Crystal	Symmetry	System	Method	Remark	Result	experiment
LaTiSi₂ (lanthanum titanium silicide)	Pmn2₁	-	DFT-r2SCAN	-	density of states within about 0.2 eV of the Fermi level 0.603 states/eV per atom	-
YB6	Pm-3m	-	PBEsol+SOC	-	lowest optical phonon at the zone centre (negative if imaginary) 107.0 cm⁻¹	-
O₄SbTa	Cmmm	-	MACE-MPA-0+D3(BJ) (machine-learned potential)	-	bulk modulus 158 GPa	-
MgSn₃Zn₂O₆ (magnesium tin zinc oxide)	Pm	-	revPBE+D3(BJ)	doubtful: it includes the strain energy of another functional's geometry	formation energy -1.31 eV/atom	-
Cs4CdAsP	R3m	-	DFT-PBEsol	-	elastic Debye temperature 113.7 K	-
CdI2-type I₂Mg	-	ε_biax = -2% in the (0001) plane	DFT (LDA)	-	electron effective mass 0.41 m_e	-
AgCuO₂ (silver copper oxide)	C2/m	under biaxial strain of -3% in the (001) plane, other dimensions fixed	PBE+rVV10L	-	density of states within about 0.2 eV of the Fermi level 0.324 states/eV per atom; mean Fermi velocity 2.267 10⁵ m/s; energy relative to the unstrained cell 15.42 meV/atom; mean in-plane stress, positive in tension -6.864 GPa	-
AuMnAs (gold manganese arsenide)	P4/nmm	-	r²SCAN+rVV10	not the ground state	largest spin moment on one atom 3.976 μB	-
Cs₂AgInI₆ (cesium silver indium iodide)	P4/mmm	-	PW91	-	density of states within about 0.2 eV of the Fermi level 0.147 states/eV per atom	-
β-Sn3N4	P63/m	-	DFT (LDA)	-	mean distance to the nearest neighbour 2.016 Å; lattice constant a 8.766 Å; lattice constant c 3.413 Å; mean distance from the Sn site to its 4 nearest neighbours 2.027 Å	-
CdHgZnS3	P3m1	-	GLLB-SC	-	computed smallest direct gap 1.516 eV	-
zircon-type CaCrO₄	-	ε_biax = -0.75% in the (001) plane	PET-OMat-S (machine-learned potential)	-	volume 14.0 Å³/atom	unstrained CaCrO4 (I41/amd): volume = 13.89 Å³/atom (diffraction)